At the optB88-vdW level, indium(I) bromide (Fm-3m) shows a theoretical smallest direct gap of 1.399 eV. As measured, InBr (Cmcm) has a smallest direct gap of 2.33 eV (2 K, polarised reflection).
At the HSE12s level, Cu2CdSnS2Te2 (Fmm2) (at 0.5 GPa) shows a theoretical smallest direct gap of 0.642 eV.
According to TPSSh, Al8NP7 (P-4m2) (at a pressure of 3 GPa) has a theoretical smallest direct gap of 1.543 eV.
At the HSE06 level, layered hexagonal MgMoN2 (ε_[0001] = -2%, uniaxial) shows a theoretical smallest direct gap of 2.311 eV.